DFT results

Cd2Zn5S6Te (R3m), neutral Cd vacancy (site 2 of 2), 42-atom cell
functional: r2SCAN+D3(BJ)
calculated largest E$_g$ near the Fermi energy: 1.474 eV
calculated occupied-unoccupied gap: 0.000 eV

orthorhombic Cs$_2$CdPb (Cmcm)
functional: HSE06
calculated largest E$_g$ near the Fermi energy: 0.542 eV
calculated occupied-unoccupied gap: 0.542 eV

monoclinic In$_4$S$_3$Se$_3$ (Cm)
functional: HISS
calculated largest E$_g$ near the Fermi energy: 2.334 eV
calculated occupied-unoccupied gap: 2.334 eV

YScAlInN4 (P2/m)
functional: HSE06
calculated largest E$_g$ near the Fermi energy: 2.569 eV
calculated occupied-unoccupied gap: 2.569 eV

gallium(II) selenide, Te replacing Se (site 1 of 3) in a sheet, substituted fraction x = 1/18
functional: HSE06
calculated largest E$_g$ near the Fermi energy: 2.672 eV
calculated occupied-unoccupied gap: 2.672 eV

monoclinic InAl$_7$PAs$_7$ (Cm), neutral Al monovacancy (site 1 of 5), calculated in a cell of 32 atoms
functional: SCAN
calculated largest E$_g$ near the Fermi energy: 1.155 eV
calculated occupied-unoccupied gap: 0.000 eV

zinc-blende BeSe (F-43m), Sn substituting for Be, 1 in 16
functional: B3LYP
remark: doubtful
calculated largest E$_g$ near the Fermi energy: 2.079 eV
observed: undoped BeSe (F-43m): band gap 4.0 eV

tetragonal yttrium orthovanadate (I4$_1$/amd), Rh replacing Y, substituted fraction x = 1/6
functional: HSE06
calculated largest E$_g$ near the Fermi energy: 2.768 eV
calculated occupied-unoccupied gap: 2.768 eV
total magnetic moment per cell: 4 Bohr magnetons
maximum local spin moment: 2.821 Bohr magnetons
observed: undoped YVO4 (I41/amd): band gap 3.5 eV

orthorhombic Ag$_3$VTe$_4$ (Pmn2$_1$)
functional: CAM-B3LYP
remark: doubtful
calculated largest E$_g$ near the Fermi energy: 3.227 eV
calculated occupied-unoccupied gap: 3.227 eV

monoclinic In$_2$Al$_3$P$_2$Sb$_3$ (Cm), neutral In monovacancy (next to 4 P), calculated in a cell of 30 atoms
functional: HSE12
remark: doubtful: the moment doesn't fit the electron count, so bands are partly filled on this k-mesh
calculated largest E$_g$ near the Fermi energy: 0.279 eV
calculated occupied-unoccupied gap: 0.000 eV
total magnetic moment per cell: 2.492 Bohr magnetons
maximum local spin moment: 0.351 Bohr magnetons

trigonal Ba$_3$Ti$_2$PbO$_9$ (P$\bar{3}$m1), neutral interstitial Pb, calculated in a cell of 30 atoms
functional: vdW-DF-cx
calculated largest E$_g$ near the Fermi energy: 1.993 eV
calculated occupied-unoccupied gap: 1.993 eV

rhombohedral CsAcTe$_2$ (R$\bar{3}$m), Sb replacing Te, 12.5% Sb substitution
functional: HISS
remark: doubtful: the cells may be in different spin or electronic states, so their differences needn't come from the stated change
calculated largest E$_g$ near the Fermi energy: 1.598 eV
calculated occupied-unoccupied gap: 0.000 eV

orthorhombic CdHgSTe (I2$_1$2$_1$2$_1$), neutral Hg on the S site, calculated in a cell of 32 atoms
functional: HSE06
calculated largest E$_g$ near the Fermi energy: 0.432 eV
calculated occupied-unoccupied gap: 0.055 eV

rhombohedral WMoS$_3$Te (R3m)
functional: optB88-vdW
calculated largest E$_g$ near the Fermi energy: 0.344 eV
calculated occupied-unoccupied gap: 0.344 eV

MgO2 (Pa-3), Ba substituting for Mg, 1 in 16
functional: HSE06
calculated largest E$_g$ near the Fermi energy: 5.778 eV
calculated occupied-unoccupied gap: 5.778 eV
observed: MgO2 (Pa-3): optical gap 4.41 eV (nanostructure, UV-Vis absorption)

cubic inverse perovskite Ca$_3$GeO
functional: M06-2X
calculated largest E$_g$ near the Fermi energy: 2.502 eV
calculated occupied-unoccupied gap: 2.502 eV
observed: Ca3GeO (Imma): optical gap 0.8 eV (from a Tauc plot for a direct gap, at room temperature, by diffuse reflectance, on a pressed powder)

monoclinic Rb$_4$AuICl$_2$ (P2/m)
functional: vdW-DF2
calculated largest E$_g$ near the Fermi energy: 3.018 eV
calculated occupied-unoccupied gap: 3.018 eV

orthorhombic Sr$_2$CaWN$_4$ (Pmn2$_1$), Ta replacing W, substituted fraction x = 1/4
functional: r2SCAN
calculated largest E$_g$ near the Fermi energy: 2.260 eV
calculated occupied-unoccupied gap: 0.061 eV

LiBiZr2O6 (R3)
functional: HSE06
calculated largest E$_g$ near the Fermi energy: 4.341 eV
calculated occupied-unoccupied gap: 4.341 eV

monoclinic W$_3$MoS$_5$Te$_3$ (Pm), neutral Te monovacancy (site 2 of 3), calculated in a cell of 24 atoms
functional: HSE06
calculated largest E$_g$ near the Fermi energy: 0.258 eV
calculated occupied-unoccupied gap: 0.111 eV

tetragonal KAg$_2$VO$_4$ (I$\bar{4}$2m)
functional: DD-RSH-CAM
calculated largest E$_g$ near the Fermi energy: 3.737 eV
calculated occupied-unoccupied gap: 3.737 eV

triclinic TeSe$_3$O (P1), Bi replacing Se (site 4 of 6), substituted fraction x = 1/18
functional: LDA
calculated largest E$_g$ near the Fermi energy: 0.567 eV
calculated occupied-unoccupied gap: 0.000 eV

monoclinic PtPdS$_4$ (P2$_1$/c), neutral S monovacancy (next to 2 Pd and 1 S), calculated in a cell of 24 atoms
functional: revPBE0
remark: doubtful
calculated largest E$_g$ near the Fermi energy: 1.331 eV

orthorhombic Y$_3$Sc$_2$In$_2$N$_7$ (Imm2), neutral Y monovacancy (site 3 of 3), calculated in a cell of 28 atoms
functional: RS-DDH
calculated largest E$_g$ near the Fermi energy: 1.345 eV
calculated occupied-unoccupied gap: 0.000 eV
total magnetic moment per cell: 1 Bohr magnetons
maximum local spin moment: 0.384 Bohr magnetons

monoclinic Mg$_2$SeTe (Cm), As replacing Se (site 2 of 2), substituted fraction x = 1/12
functional: HSE06
calculated largest E$_g$ near the Fermi energy: 1.720 eV
calculated occupied-unoccupied gap: 1.073 eV
total magnetic moment per cell: 1 Bohr magnetons
maximum local spin moment: 0.445 Bohr magnetons

orthorhombic In$_2$Ga$_3$AlAs$_6$ (Pmm2), neutral In on the Al site, calculated in a cell of 48 atoms
functional: HSE06
calculated largest E$_g$ near the Fermi energy: 0.957 eV
calculated occupied-unoccupied gap: 0.957 eV

orthorhombic Ca$_2$Ga$_2$O$_5$ (Ima2), Pb replacing Ca, substituted fraction x = 1/8
functional: HSEsol
calculated largest E$_g$ near the Fermi energy: 3.777 eV
calculated occupied-unoccupied gap: 3.777 eV

rhombohedral GeSi$_{11}$ (R3)
functional: RS-DDH
calculated largest E$_g$ near the Fermi energy: 0.857 eV
calculated occupied-unoccupied gap: 0.857 eV

tetragonal YGe$_2$NbO$_8$ (I$\bar{4}$m2)
functional: HSE06
calculated largest E$_g$ near the Fermi energy: 4.549 eV
calculated occupied-unoccupied gap: 4.549 eV

calcite-type ferric borate (R$\bar{3}$c), neutral B on the Fe site, calculated in a cell of 40 atoms
functional: HSE06
calculated largest E$_g$ near the Fermi energy: 3.518 eV
calculated occupied-unoccupied gap: 3.518 eV
total magnetic moment per cell: 5 Bohr magnetons
maximum local spin moment: 4.246 Bohr magnetons

Ag2SiS3 (Cc), Zn substituting for Ag (site 1 of 2), 1 in 12
functional: r2SCAN
calculated largest E$_g$ near the Fermi energy: 0.863 eV
calculated occupied-unoccupied gap: 0.368 eV

K₃MnH₅ (I4/mcm), neutral native manganese interstitial, 36-atom cell
functional: HSE06
remark: not the ground state; doubtful
calculated largest E$_g$ near the Fermi energy: 1.079 eV